Simulation summary

Crystal	Space group	System	Method	Remark	Volume [Å³/atom]	expt.
triclinic ordered KSbS$_{0.5}$Se$_{1.5}$	P1	-	GGA-PBEsol	-	31	-
orthorhombic KAg$_3$F$_6$	Cmmm	-	SevenNet-l3i5 (machine-learned potential)	-	18	-
BaLuAuS2Te	Cmcm	-	GGA-PBEsol	-	27	-
orthorhombic ordered Ba$_{0.5}$Ca$_{0.5}$TiO$_3$	Amm2	-3% biaxial strain parallel to (010)	rigid-ion Morse (force field)	doubtful	12	-
tetragonal Ce$_2$Ir$_3$PdSi$_4$	P$\bar{4}$m2	P = 10 GPa	GGA-PBEsol	-	16	-
tetragonal LiAgCrO$_4$	I$\bar{4}$	+1.2% strain applied along the [001] axis	r²SCAN	-	15	-
monoclinic C$_{10}$H$_{10}$Br$_4$	P2$_1$/c	P = 6 GPa	rVV10	-	10	C10H10Br4 (P21/c) at ambient pressure: volume = 12.87 Å³/atom (298 K, diffraction)
tetragonal Cs$_2$NaVClF$_5$	I4mm	-	r²SCAN	-	19	-